First-principles data

When Al (Fm-3m) is measured, the volume is 16.60 Å³/atom (diffraction). Within WC, Al (aluminium) is found to have a volume per atom of 16.3 A^3/atom.

Within PBEsol, AlGa2PAs2 (space group P1, No. 1) is found to have a directionally averaged hole effective mass (harmonic mean) of 0.172 m_0 and an energy relative to the composition-weighted average of Ga3PAs2 and Al3PAs2 in their P3m1 forms of 3.402 meV per atom.

Within PET-OMAD-S (machine-learned potential), Hf2ZrTiNb2N6 (space group C2, No. 5) is found to have a volume per atom of 10.8 A^3/atom.

SnGeSe2 (space group P21/m) was studied in PBEsol (remark: doubtful: it includes the strain energy of another functional's geometry), where its ΔHf equals -0.32 eV per atom.

A 2D slab of InS (indium(II) sulfide) (space group P6_3/mmc, No. 194) (3 layers) was studied in vdW-DF-C09, where its E_vac − E_CBM equals 4.74 eV.

TiRu2GeO8 (space group Immm, No. 71) was studied in PBEsol (remark: doubtful), where its ΔHf equals -1.69 eV per atom.

A neutral missing magnesium atom (v_Mg) (8-fold site) in Sr3Zr3Mg2 (space group P-4m2, No. 115) (32-atom cell, from the pure elements) was studied in PET-MAD-S 1.6 (machine-learned potential), where its defect formation energy equals 0.86 eV.

Within PBEsol, the (001) Ba2CuO3 surface (space group Immm, No. 71) (12.9 Å film) (remark: doubtful) is found to have a density of states N(E) averaged over approximately EF ± 0.2 eV of 0.112 states/eV per atom.

A (110) surface slab of CsI (caesium iodide) (about 11 Å thick, with K for the outermost Cs) was studied in HSEsol, where its computed band-gap energy equals 4.23 eV.

Mg4S3Te (space group Pm, No. 6) was studied in HSEsol, where its computed largest gap near EF equals 2.813 eV and its computed ε(lowest unoccupied) − ε(highest occupied) equals 2.813 eV.

Within PBEsol, the (11-20) surface of LiBiO3 (space group R-3c) (8.1 Å film) is found to have a surface energy γ of 1.17 J/m².

Within PBE+D3(BJ), the (11-20) α-lithium aluminium oxide surface (4.2 Å film) (remark: doubtful: it includes the strain energy of another functional's geometry) is found to have a surface energy γ of 2.59 J/m².

KAg3Se2 (space group C2/m, No. 12) was studied in PBE, where its shortest interatomic distance d_min equals 2.626 Å.

Within optB86b-vdW, Ru2Co4PtGe2Si2 (space group P3m1, No. 156) (remark: doubtful: it includes the strain energy of another functional's geometry) is found to have a ΔHf of -0.22 eV per atom.

Sn5ZnO6 (space group Pm) was studied in SevenNet-l3i5+D3(BJ) (machine-learned potential), where its ΔHf equals -1.30 eV per atom.

Within PBEsol, a neutral missing mercury atom (v_Hg) (next to 1 S and 3 Se) in Hg2Zn2S3Se (space group P3m1, No. 156) (32-atom cell, from the pure elements) (remark: doubtful) is found to have a defect formation energy of 1.21 eV.

A neutral O vacancy (site 3 of 4) in Mg5Zn3O8 (space group P-1) (32-atom cell) was studied in HSE06@PBE, where its computed largest gap near EF equals 2.494 eV and its computed ε(lowest unoccupied) − ε(highest occupied) equals 2.494 eV.

Within PBE, the (110) InGa surface (space group Pm-3m, No. 221) (7.5 Å film) is found to have a vacuum work function of 4.01 eV.

the (001) pyrite-type platinum diphosphide surface (11.4 Å film) was studied in PBEsol, where its E_vac − E_CBM equals 5.20 eV.

Within LDA, a 2D slab of W2SSe3 (space group C2/m, No. 12) (1 layer) is found to have a computed band-gap energy of 1.66 eV.

Within r2SCAN+D4, a 2D slab of Sb4S3Te3 (space group Cm, No. 8) (1 layer) (remark: doubtful: it includes the strain energy of another functional's geometry) is found to have a ΔHf of -0.12 eV per atom.

Within HSE06@PBE, a 2D slab of Bi3Sb3SeS2Te6 (remark: doubtful) is found to have an ionization energy of 5.02 eV.

the (110) B1 barium monotelluride surface (14.7 Å film) was studied in PET-OMAD-S+D3(BJ) (machine-learned potential), where its surface energy γ equals 0.72 J/m².

Within PBE+D3(BJ), Na4SeSO8 (space group F222, No. 22) (remark: doubtful: it includes the strain energy of another functional's geometry) is found to have an energy relative to the composition-weighted average of Na2SO4 and Na2SeO4 in their Fddd forms of 3.425 meV per atom.